DFT results

crystal	space group	system	theory	remark	result	observed
ordered Hf₀.₅Ti₀.₅O₂	Pc	(010)-oriented surface, 9.4-Å-thick slab	vdW-DF-cx	-	ionization energy 7.69 eV	-
VGe₃	Pm3̄n	neutral vanadium monovacancy, 32-atom supercell, Ge-rich conditions	DFT-PBEsol	doubtful	E_form 1.48 eV	-
Pd₃NaO₄	Pm3̄n	Cd at the Na position, 1 out of 4	PET-OMAD-S (machine-learned potential)	-	energy of substitution 0.94 eV	-
ordered ZnSe₀.₅Te₀.₅	P3m1	-	DFT-PBE	-	c13 26.35 GPa; c33 96.04 GPa; c44 19.76 GPa	-
ordered Hf₀.₅Zr₀.₅GeS	P4mm	Si at the Ge position, 12.5% Si-doped	DFT-r2SCAN	-	unit cell dimension a 3.611 Å; unit cell dimension c 8.020 Å; mean distance between the dopant and its 8 nearest neighbours 2.676 Å; volume change per atom -0.542 %	-
CoRu₃	C2/m	(001)-oriented surface, 9.1-Å-thick slab	DFT (LDA)	doubtful: it includes the strain energy of another functional's geometry	E_surf 3.68 J m-2	-
TeSe₅	P1	-	PBE+D3	doubtful: it includes the strain energy of another functional's geometry	enthalpy of mixing ΔH_mix with respect to pure P3121 tellurium and P3121 selenium -2.979 meV/atom	-
Bi₃SbSe₃Te₃	-	Ti at the Bi position (site 1 of 3) in a sheet, 1 out of 6	DFT-PBEsol	doubtful: the moment doesn't fit the electron count, so bands are partly filled on this k-mesh	total magnetization of the cell 0.778 μ_B; largest on-site spin moment 0.373 μ_B	-
InGaSe2	P63mc	sheet, 3 layers	HSE06@PBE	-	theoretical lowest direct band-gap energy E_dir 1.444 eV	-
HfZrPbCaO₆	R3m	-	DFT-r2SCAN	doubtful	CBM effective mass 0.46 m₀	-
TaSiAs	P4/nmm	Nb at the Ta position, 1 out of 8	TPSS	-	near-Fermi-level density of states (DOS, window half-width ≈ 0.4 eV) 0.247 states/eV per atom	-
ordered Na₀.₅Li₀.₅NbO₃	R3	neutral Li on the Na site, 40-atom simulation cell	DFT-PBE	-	theoretical widest band gap in the vicinity of the Fermi level 3.309 eV; theoretical HOMO-LUMO gap 3.309 eV	-
rutile IrO₂	-	neutral N interstitial defect, 24-atom simulation cell	DFT-PBEsol	-	near-Fermi-level density of states (DOS, window half-width ≈ 0.4 eV) 0.439 states/eV per atom	-
Cu₂As	P4/nmm	-	MACE-MPA-0 (machine-learned potential)	-	volume per atom 14.5 A^3/atom	volume 14.21 Å³/atom (diffraction)
CdI2-type HfSe₂	-	nanosheet, 4-layer slab	rSCAN	-	electron affinity 5.14 eV	-
BiSbTe₃	R3m	nanosheet, 2-layer slab	r2SCAN+D4	-	CBM effective mass 0.11 m₀	-
ordered K₀.₅Na₀.₅Au₂	P6₃mc	-	DFT-r2SCAN	-	near-Fermi-level density of states (DOS, window half-width ≈ 0.4 eV) 0.230 states/eV per atom	-
Ni₂KSe₂	I4/mmm	(101)-oriented surface, 7.4-Å-thick slab	DFT-PBEsol	-	near-Fermi-level density of states (DOS, window half-width ≈ 0.2 eV) 0.983 states/eV per atom	-
YLaO₃	-	thin film exposing the (010) face, ca. 8 Å thick, in the ordered crystal's own setting	HSE06@PBE	-	electron affinity 1.11 eV	-
PbAl2HfO6	P-3m1	-	DFT-PBE	-	theoretical lowest direct band-gap energy E_dir 1.840 eV	-
In4P3As	Amm2	neutral In vacancy (next to 1 As and 3 P), 32-atom cell	PW91	doubtful	total magnetization of the cell 0.222 μ_B; largest on-site spin moment 0.136 μ_B	-
MgZn3O4	Cmc21	-	MACE-MPA-0 (machine-learned potential)	-	volume per atom 12.3 A^3/atom	-
Al₂GaPAs₂	I4̄m2	(100)-oriented surface, 8.0-Å-thick slab	MACE-MPA-0 (machine-learned potential)	-	E_surf 0.64 J m-2	-
ZrSiC₂	P6₃mc	(101̄0)-oriented surface, 8.6-Å-thick slab	HSE06@PBE	-	theoretical electronic band gap 0.78 eV	-
L11 CuPt	R3̄m	neutral Cu on the Pt site, 32-atom simulation cell	DFT-PBEsol	-	average outward relaxation of the first-neighbor shell around the defect -0.026 Å; maximum atomic displacement in the host lattice 0.032 Å	-
B1 CdO	-	(001)-oriented surface, 18.8-Å-thick slab	WC	doubtful: it includes the strain energy of another functional's geometry	E_surf 0.69 J m-2	CdO (Fm-3m): mean surface energy 0.5 J/m² (rough surface enthalpy from heat of dissolution of powder, heat of solution calorimetry)
Sn₂Co	I4/mcm	(101)-oriented surface, 8.2-Å-thick slab	DFT-PBEsol	-	E_surf 0.93 J m-2	-
WZnSr₂O₆	P2₁/c	-	DFT-PBE	-	volume per atom 13.0 A^3/atom	volume 12.52 Å³/atom (diffraction)
α-TiCl₃	R3̄	-	rev-vdW-DF2	-	volume per atom 22.3 A^3/atom	volume 24.04 Å³/atom (diffraction)
ordered W₀.₅Mo₀.₅N	Pmm2	(100)-oriented surface, 12.8-Å-thick slab	DFT-PBEsol	-	work function φ 4.47 eV	-
CoCu	P63/mmc	-	SevenNet-0 (machine-learned potential)	-	G_H 48.62 GPa; isotropic Young's modulus in the Voigt–Reuss–Hill (VRH) scheme 131.4 GPa; c11 228.7 GPa; c12 134.0 GPa; c13 87.42 GPa; c33 247.3 GPa	-
SnCrO₄	Cmmm	(100)-oriented surface, 9.8-Å-thick slab	DFT-PBEsol	-	net spin moment 0.33 Bohr magnetons per atom	-